[PBEsol] O4SnZr (P-421m), 2/2 superlattice: cell volume per atom = 12.5 A^3/atom
[LDA] perovskite potassium tantalate: theoretical band gap = 2.07 eV [measured: band gap 3.6 eV (powder, diffuse reflectance absorption spectroscopy)]
[HSE06] Au2CdZr3 (P4/mmm), in the Zr3Au2In lattice: theoretical band gap = 0.00 eV
[HSE06] Ga2S2Se2Sr (Cccm): theoretical band gap = 3.29 eV
[PBEsol] ordered Hg0.2Zn0.8S (I-4m2): electron effective mass m* = 0.14 mₑ
[PET-OMat-S (machine-learned potential)] MnPt5 (Cmmm), +1% biaxial strain in the (010) plane: energy difference ΔE with respect to the unstrained lattice = 1.963 meV per atom, average in-plane stress (tensile positive) = 1.977 GPa
[HSE06] VSi4C5 (P3m1): DOS near EF (about ±0.2 eV) = 0.052 states/eV per atom, spin polarization near the Fermi level = 99.82 %, maximum spin magnetic moment on a single atom = 0.867 Bohr magnetons
[B1WC] HNTi (F-43m): theoretical lowest direct band-gap energy E_dir = 1.377 eV
[HSE06] AuMgZn (Pm), in the MgRhZn lattice: DOS near EF (about ±0.2 eV) = 0.209 states/eV per atom
[vdW-DF2] silver copper sulfide (AgCuS) (P63/mmc), in the NaCuS lattice: DOS near EF (about ±0.2 eV) = 0.100 states/eV per atom
[r2SCAN] Ba9Se2Te (C2/m): cell volume per atom = 55.7 A^3/atom
[HSE06] Cu2Si (Cmcm): cell volume per atom = 12.3 A^3/atom